How well do first-principles methods describe C6H16Cl2N2O3 (P21)?

Volume: calculated: r2SCAN+rVV10 8.46 Å³/atom | expt.: 9.85 Å³/atom (100 K, diffraction); 8.79 Å³/atom (293 K, diffraction)